ZrMn₄Cu (space group F4̄3m) was studied in DFT-HSE06, where its volume equals 12.5 Å3/atom.
Within PET-OMat-S (machine-learned potential), ordered FeSn₀.₅Si₁.₅ (space group I4mm) is found to have a volume of 14.2 Å3/atom.
PtS₂ (space group P6₃mc) (-0.8% biaxial strain in the (0001) plane) was studied in DFT (LDA), where its volume equals 18.1 Å3/atom. When unstrained PtS2 (P-3m1) is measured, the volume is 18.26 Å³/atom (diffraction).
Sr8RuPt3 (space group Pm-3m) was studied in DFT-PBEsol, where its volume equals 31.7 Å3/atom.
Within r²SCAN+D3(BJ)-ATM, pyrochlore Sc₂Si₂O₇ (-2% biaxial strain in the (111) plane) is found to have a volume of 8.8 Å3/atom. Experimentally, unstrained Sc2Si2O7 (C2/m) has a volume of 11.47 Å³/atom (diffraction).
Au4Sn3 (space group I4/mmm) was studied in BEEF-vdW, where its volume equals 23.5 Å3/atom.
Within DFT-PBEsol, Mg5HgO6 (space group P2/m) is found to have a volume of 10.3 Å3/atom.
wurtzite BP (+0.8% uniaxial strain along [0001]) was studied in PET-OMAD-S+D3(BJ) (machine-learned potential), where its volume equals 11.4 Å3/atom. When unstrained BP (F-43m) is measured, the volume is 11.68 Å³/atom (diffraction).
ZrMo₅Ge₂ (space group P4̄m2) was studied in r²SCAN+SOC, where its volume equals 15.7 Å3/atom.
arsenopyrite-type FeAsSe was studied in DFT-PBEsol, where its volume equals 15.3 Å3/atom.
Within PBEsol0, CsTl₂I₃ (space group P3̄m1) is found to have a volume of 45.9 Å3/atom.
Within DFT-r2SCAN, VZn₂Al (space group C2/m) is found to have a volume of 13.7 Å3/atom.
Within MACE-MPA-0 (machine-learned potential), FeMn (space group Pm3̄m) is found to have a volume of 11.1 Å3/atom.
Mg₃Sc₂Os (space group P4/mmm) was studied in DFT-r2SCAN, where its volume equals 21.0 Å3/atom.
Within BEEF-vdW, Ni₂In₃ (space group P3̄m1) is found to have a volume of 18.7 Å3/atom. As measured, it has a volume of 17.65 Å³/atom (diffraction).
Sr₂RuGa (space group R3m) was studied in DFT-PBEsol, where its volume equals 31.7 Å3/atom.
Within SevenNet-0 (machine-learned potential), Zn₃AlO₄ (space group I4̄2m) is found to have a volume of 12.6 Å3/atom.
Within optPBE-vdW, SrPbCu₂O₂Te₂ (space group P3m1) is found to have a volume of 23.2 Å3/atom.
Within PET-OMAD-S (machine-learned potential), BaSrAu₄Ag₂Zn₄ (space group C2/m) (at 3 GPa) is found to have a volume of 19.8 Å3/atom.
NiAu2Sn2 (space group P-6m2) was studied in DFT-PBEsol, where its volume equals 18.8 Å3/atom.
Within PET-OMAD-S (machine-learned potential), Au₄SnSiBi₄ (space group Pm) is found to have a volume of 25.0 Å3/atom.
V₈NiPd (space group Cmmm) was studied in DFT-PBEsol, where its volume equals 12.9 Å3/atom.
TiIr₂Zn (space group P4/mmm) was studied in SCAN+rVV10, where its volume equals 13.7 Å3/atom.
Ba₂SrIn₂ (space group P3̄m1) was studied in DFT-HSE06, where its volume equals 43.6 Å3/atom.
Within PET-OMAD-S (machine-learned potential), Ti₅Te (space group Cmmm) (at 8 GPa) is found to have a volume of 15.9 Å3/atom.
Within PET-OMat-S+D3(BJ) (machine-learned potential), InGa₅TlSb₇ (space group R3m) is found to have a volume of 30.8 Å3/atom.
Within optB88-vdW, NiAs-type IrSn (space group P63/mmc) is found to have a volume of 19.9 Å3/atom. Experiment gives it a volume of 19.05 Å³/atom (diffraction).
Ru₂NiAl₃ (space group P4/mmm) was studied in PET-OMat-S (machine-learned potential), where its volume equals 13.1 Å3/atom.
BaPd₂P₂ (space group P4/mmm) was studied in LAK, where its volume equals 22.2 Å3/atom.
K₂CdThTe₄ (space group P2/m) was studied in r²SCAN+D4, where its volume equals 36.1 Å3/atom.
Within HSE06+D3(BJ), Hf3SeS5 (space group R3) is found to have a volume of 21.7 Å3/atom.
Within LC-ωPBE, full-Heusler TaFe₂Al (at 8 GPa) is found to have a volume of 11.9 Å3/atom.